formula	symmetry	system	experiment	theory	remark	volume [Å³ per atom]
Na2Zn2O3	P43212	-1% biaxial strain in the (100) plane	unstrained Na2Zn2O3 (P21/c): volume = 12.91 Å³/atom (diffraction)	GGA-PBEsol	-	12.7
AlO3Y	R-3c, No. 167	(0001) biaxial strain, ε = -2%	unstrained AlO3Y (P63/mmc): volume = 12.34 Å³/atom (diffraction)	GGA-PBE	-	10.0
TiHfCN	R3m	-	-	GGA-PBEsol	-	10.8
GeIr4Si	R-3m, No. 166	-	-	GGA-PBEsol	-	15.1
AlGa2InO6	Cm, No. 8	(010) biaxial strain, ε = -1.5%	-	GGA-PBEsol	-	10.9
Ti7NiSi8	Pm	-2.4% biaxial strain in the (001) plane	-	GGA-PBEsol	-	13.8
Mn2FeCo	Pmm2	-2% uniaxial strain along [001]	-	MEAM (force field)	-	11.7
Cd6HgSeTe6	Cm, No. 8	-	-	GGA-PBE	-	35.3
RuMn3O8	Pm	-0.8% uniaxial strain along [100]	-	MACE-MPA-0 (machine-learned potential)	not the ground state	11.2
Mn5Pt2Re	P4/mmm, No. 123	(001) biaxial strain, ε = -3%	-	SevenNet-l3i5 (machine-learned potential)	doubtful: it relaxed to a cell whose proportions differ from the given one's by over 8%	13.4
GeMgN4Pb2	I-4, No. 82	-	-	LDA	-	14.8
B2 TiRu	Pm-3m	+1.2% uniaxial strain along [110]	unstrained TiRu (Pm-3m): volume = 14.47 Å³/atom (diffraction)	r²SCAN	-	14.5
HfO8Zr3	Pm-3m, No. 221	-	-	r²SCAN+D3(BJ)	-	10.9
MoSi4Zr	P2, No. 3	-	-	GGA-PBEsol	-	14.7
AgAsHgS3	Cc, No. 9	-	volume = 21.86 Å³/atom (diffraction)	GGA-PBEsol	-	21.5
PtSb	F-43m, No. 216	-	PtSb (P63/mmc): volume = 20.20 Å³/atom (diffraction)	GGA-PBEsol	-	26.0
CdMg2S5Zn2	Imm2, No. 44	-	-	GGA-PBEsol	-	21.6
GeSiSnTe6	Cc, No. 9	-	-	GGA-PBE	-	33.6
Ga2InN3	Cm, No. 8	(100) biaxial strain, ε = -1%	-	GGA-PBE	-	13.0
HgS2Zn	P3m1, No. 156	-	-	Stillinger-Weber (force field)	-	22.3
Al6CuPt2	P-3m1, No. 164	at p = 4 GPa	-	GGA-PBEsol	-	16.1
Co2HfSi2	I4/mmm, No. 139	(001) biaxial strain, ε = +1.6%	-	MACE-MPA-0 (machine-learned potential)	-	13.7
wurtzite OZn	-	+0.5% axial strain in the [0001] direction	unstrained OZn (P63mc): volume = 11.80 Å³/atom (diffraction)	PET-OMat-S (machine-learned potential)	-	12.4
Mn2SSe	P-6m2	at 5 GPa	-	PET-OMat-S (machine-learned potential)	-	15.7
O12Pb2SnSr2Ti2Zr	I4mm, No. 107	(110) biaxial strain, ε = -3%	-	CHGNet 0.3.0 (machine-learned potential)	-	13.0
Ge2NiO7Sr2	P21212, No. 18	-	-	PBE+U	-	15.3
HfN8PbSi4	Pm, No. 6	-	-	PET-OMAD-S (machine-learned potential)	-	12.3
HfO8Ti3	Cm, No. 8	(100) biaxial strain, ε = -1.5%	-	PW91	-	12.6
GaIn2Sb2As	P3m1	-	-	optB86b-vdW	-	31.5
FeNbO6Pb2	P4/mmm, No. 123	(001) biaxial strain, ε = -0.8%	-	MACE-MPA-0 (machine-learned potential)	-	13.3
CuRbSe	F-43m, No. 216	-	-	GGA-PBE	-	30.1
Ge3N8Si3	C2, No. 5	-0.5% axial strain in the [100] direction	-	GGA-PBE	-	10.6